formula  space group  case  method  remark  result  experiment
ZrO2  Pca21  -  r2SCAN meta-GGA  -  V/N 11.4 Å3/atom  volume = 11.28 Å³/atom (diffraction)
Mo3S4Se2  -  As substituting for S (site 4 of 4) in a sheet, 1 in 12  DFT-LDA  doubtful  electron work function 6.18 eV  -
gamma-CuI  -  point defect Te_I, substitution level 1/16  MACE-MPA-0+D3(BJ) (machine-learned potential)  -  substitutional energy 0.83 eV  -
trigonal Te  P3121, no. 152  (10-11) surface, film 15.8 angstroms in thickness  PET-OMAD-S (machine-learned potential)  doubtful: the cells may differ in a second way, such as a distortion that only some of them made, so their differences needn't come from the stated change  specific surface energy 0.17 J m-2  -
ScTe  P63/mmc, no. 194  point defect Zr_Sc, Zr doping level: 6.25%  DFT-LDA  -  density of electronic states g(E) within roughly 0.4 eV on either side of the Fermi level 0.590 states/eV per atom  -
ordered Ge0.5Si0.5O2  C2221, no. 20  -  DFT-LDA  -  V/N 13.2 Å3/atom  -
Ru2CoNi3Al6  Cmmm, no. 65  -  DFT (PBEsol)  doubtful: it includes the strain energy of another functional's geometry  enthalpy of formation -0.64 eV atom⁻¹  -
Pb3S2Se  P-3m1, no. 164  (11-20) surface, film 6.3 angstroms in thickness  HSE06 hybrid DFT  doubtful  electron work function 4.40 eV  -
MgZnCdO3  Cm  -  DFT-LDA  doubtful: it includes the strain energy of another functional's geometry  energy of mixing ΔE_mix (reference states: MgZn2O3 and MgCd2O3, both in space group Cm) 5.855 meV per atom  -
Ni6GaSn  P-6m2, no. 187  point defect V_Ni^{×} (site 1 of 2), supercell size: 24 atoms  DFT-LDA  -  density of electronic states g(E) within roughly 0.4 eV on either side of the Fermi level 0.895 states/eV per atom  -
CuZnO2  R3m, no. 160  point defect In_Zn, In doping level: 25%  DFT (PBEsol)  -  density of electronic states g(E) within roughly 0.4 eV on either side of the Fermi level 0.493 states/eV per atom  -
Ga7As4Sb3  R3, no. 146  -  r2SCAN+SOC  -  G_VRH 41.17 GPa; Young's modulus E in the Hill approximation 101.5 GPa; elastic stiffness constant C11 124.4 GPa; elastic stiffness constant C12 36.19 GPa; elastic stiffness constant C13 28.64 GPa; elastic stiffness constant C33 132.6 GPa  -